Calculated properties

CuBi₃O₆ (space group P2/m) was studied in r²SCAN+U, where its net magnetization equals 0.00 μ_B/atom.
Within r²SCANh, BaO₃ (space group Aea2) is found to have a calculated direct gap Eg^dir of 4.06 eV, a calculated band gap including spin-orbit coupling of 4.06 eV, a D_calc of 4.61 g/cm^3 and a ΔE vs. competing phases of 116 meV atom⁻¹.
Sn₂Rh (space group I4/mcm) was studied in the RPA on formation and cohesion (on r²SCAN's orbitals) (remark: from white Sn), where its RPA formation energy equals -0.49 eV atom⁻¹.
Within HSE06, LuVO3 (space group Pnma) is found to have a D_calc of 8.32 g/cm^3 and a ΔE vs. competing phases of -10 meV atom⁻¹.
Within HSE06, PbLi₂GeS₄ (space group I-42m) is found to have a calculated direct gap Eg^dir of 3.09 eV and a calculated band gap including spin-orbit coupling of 2.14 eV. Measurements on it find a band gap of 2.41 eV.
Within r²SCAN, Zn₄RuZr(1 1 0) (space group F-43m) is found to have a γ_surf of 1.85 J/m^2.
yttrium sesquichloride (space group C2/m) was studied in r²SCAN, where its B0 equals 30 GPa.
Within r²SCAN+rVV10, tin telluride (space group Pnma) is found to have an atomic volume of 32.2 Å3/atom. As measured, SnTe (Fm-3m) has a volume of 31.55 Å³/atom (diffraction).